1. magnesium zinc oxide (MgZn2O3) in No. 44: PBEsol+U theoretical widest gap near the Fermi level 1.814 eV, theoretical gap between filled and empty levels 1.814 eV; vs lab value: MgZn2O3 (alloy, P63mc): band gap = 3.99 eV (film, optical transmission)
2. intermetallic CoAg3 in No. 221: DFT-PBEsol magnetic moment 0.36 μB per atom
3. lead magnesium molybdenum oxide (Pb2MgMoO6) in No. 87: DFT-PBEsol electron effective mass 0.96 electron masses
4. WCr2Si6 in C222, (001) surface, 6.4 Å film: MACE-MPA-0 (machine-learned potential) surface energy 1.77 J/m²
5. (010) orthorhombic zinc monoantimonide surface in No. 61, 7.8 Å film: HSE06@PBE ionization energy 4.86 eV
6. caesium magnesium chloride in No. 194: DFT (LDA) volume 25.6 Å³ per atom
7. cesium dichloroiodate in No. 166: PBE+D3(BJ) theoretical band gap 2.06 eV
8. strontium gold carbide (Sr2AuC), slab model of the (001) surface, about 10 Å thick, with As for the outermost Au: r²SCAN+D3(BJ) theoretical band gap 0.00 eV
9. GeSiO4 in P-421m, (100) surface, 6.5 Å film: DFT-PBE ionization energy 8.45 eV
10. titanium monosilicide, slab model of the (100) surface, about 11 Å thick, with Zr for the outermost Ti: DFT-PBE (remark: doubtful) density of states within about 0.2 eV of the Fermi level 0.562 states/eV per atom
11. LiF2H in No. 166, O dopant on a F site, 1 in 16: DFT-PBE (remark: doubtful) substitution energy 4.10 eV
12. BC2N in P2221, O substituting for N, under -0.8% of biaxial strain in the (010) plane, 1 in 8: MACE-MPA-0 (machine-learned potential) substitution energy 0.26 eV